- SnGeSe2 in Pmn21: PET-MAD-S 1.6 (machine-learned potential) (remark: doubtful: it includes the strain energy of another functional's geometry) formation energy -0.3 eV per atom
- orthorhombic Ca3Ni3In in Pnma: PBE formation energy -0.2 eV per atom
- cubic ordered Ca0.5Sr0.5TiO3 in Fm-3m: r2SCAN formation energy -3.5 eV per atom
- triclinic WZrS4 in P1: MS2 (remark: doubtful: it includes the strain energy of another functional's geometry) formation energy -0.6 eV per atom
- Nb3Al3C5 in P63/mmc: PBE (remark: doubtful: it includes the strain energy of another functional's geometry) formation energy -0.3 eV per atom
- trigonal ordered HgS0.75Se0.25 in P3m1: r²SCAN+SOC formation energy -0.3 eV per atom
- L10 AuCu in P4/mmm: PBE+D3(BJ) (remark: doubtful: it includes the strain energy of another functional's geometry) formation energy 0.0 eV per atom [lab value: formation enthalpy = -18 kJ/mol (at 320 K, by liquid tin solution calorimetry)]
- Nb4CN3 in P3m1: r2SCAN formation energy -1.0 eV per atom
- vacancy-ordered double perovskite Cs2PbCl6: MACE-MPA-0 (machine-learned potential) formation energy -1.5 eV per atom
- trigonal PtSn3S7Se in P3m1: rev-vdW-DF2 formation energy -0.5 eV per atom
- monoclinic Cd5Pb3Te8 in Cm: PBE+D3 formation energy -0.3 eV per atom
- cubic LuYFe4 in F-43m: PBEsol formation energy -0.1 eV per atom
- BaTi3O6 in P4/mmm: MACE-MPA-0 (machine-learned potential) formation energy -2.8 eV per atom
- cubic BaTaO3 in Pm-3m: LDA formation energy -3.3 eV per atom
- tetragonal GeSb2Te4 in I-4m2: PBE (remark: doubtful: it includes the strain energy of another functional's geometry) formation energy 0.0 eV per atom [lab value: GeSb2Te4 (phase not stated): formation enthalpy = -0.136 eV/atom]
- FeCo2 in P-3m1: PET-OMat-S (machine-learned potential) formation energy 0.0 eV per atom